First-principles data

evGW0@PBEsol predicts that rhombohedral SrCaO₂ (R3̄m) (2/2 superlattice) has a calculated band gap of 5.60 eV. mBEEF gives CrRu2ZnGa (P4/mmm) (1 + 1 superlattice) a density of states within about 0.4 eV of the Fermi level of 0.550 states/eV per atom, a spin polarisation near the Fermi level of 45.04 % and a largest spin moment on one atom of 2.310 μB. r²SCAN gives orthorhombic V₂FeRu (Pmma) (2/2 superlattice) a magnetic moment of 0.34 μB/atom. r²SCAN predicts that monoclinic Zr₃Pt₂Ni (P2₁/m) has a mean distance from Zr to its 7 nearest neighbours of 2.802 Å. OFR2 predicts that tetragonal Th₂CuAgAs₂O₂ (P4̄m2) has a density of states within about 0.4 eV of the Fermi level of 0.038 states/eV per atom. WC gives Co2LiGe (Fm-3m) a volume of 10.7 Å³/atom. In experiments on it, the volume is 11.41 Å³/atom (diffraction). PBEsol predicts that Zn2Cd2SSeTe2 (P-4) (2 + 2 superlattice) has a volume of 26.8 Å³/atom. HSE06 gives B27 TiSi a calculated band gap of 0.00 eV. When TiSi (Pnma) is measured, the band gap is 0 eV (metallic, no gap). PBEsol gives GdErB3C2 (Amm2) (1 + 1 superlattice) a calculated band gap of 0.00 eV. PBEsol predicts that tetragonal CaMg₂InO (P4/mmm) has a volume of 18.4 Å³/atom. PBEsol gives Hf3Zr3FeSe2 (P-62m) (1 + 1 superlattice) a volume of 18.4 Å³/atom. PBEsol gives cubic Mn₂CoGa (F4̄3m) (remark: doubtful) a density of states within about 0.4 eV of the Fermi level of 0.522 states/eV per atom, a spin polarisation near the Fermi level of 54.78 % and a largest spin moment on one atom of 2.545 μB. r²SCANh predicts that monoclinic Zn₂Hg₄TeSSe₄ (Cm) (1/1 superlattice) has a calculated band gap of 0.48 eV. SCAN gives tetragonal LaRh₂Si₂N (I4/mmm) (remark: doubtful: it includes the strain energy of another functional's geometry) a formation energy of -1.32 eV/atom. HISS predicts that Zr4IrCu (P4/mmm) has a density of states within about 0.4 eV of the Fermi level of 0.476 states/eV per atom. PBEsol+D3(BJ) predicts that rhombohedral NaLiPbGeCl₆ (R3) (remark: doubtful: it includes the strain energy of another functional's geometry) has a formation energy of -1.38 eV/atom. r²SCAN predicts that orthorhombic Hf₂Zr₂RuRh₃ (Amm2) (1/1 superlattice) has a formation energy of -0.87 eV/atom. LDA predicts that trigonal AlAg (P3̄m1) (4/4 superlattice) has a volume of 16.0 Å³/atom. In experiments on AlAg (R-3m), the volume is 17.18 Å³/atom (diffraction). SOGGA gives hexagonal La₂AuZnSi₂ (P6̄m2) a formation energy of -0.76 eV/atom. rev-vdW-DF2 gives CVMo (P3m1) (1 + 1 superlattice) a density of states within about 0.4 eV of the Fermi level of 0.508 states/eV per atom. GAM predicts that Zr6GeBi2 (P-6) (remark: doubtful: it relaxed to a cell whose proportions differ from the given one's by over 8%) has a volume of 23.0 Å³/atom. PET-OMAD-S+D3(BJ) (machine-learned potential) gives monoclinic Sc₂InAlN₄ (Pm) a shear modulus (Hill average) of 43.66 GPa, a Young's modulus (Hill average) of 118.8 GPa, a Poisson's ratio (Hill average) of 0.361, a longitudinal speed of sound in a polycrystal of 6.625 km/s, a transverse speed of sound in a polycrystal of 3.092 km/s and an elastic Debye temperature of 439.9 K. PBEsol gives tetragonal ZrRu₂Ge₂ (I4/mmm) a formation energy of -0.47 eV/atom. PET-OMAD-S (machine-learned potential) predicts that orthorhombic CdHgAs₄ (F222) has a volume of 25.1 Å³/atom.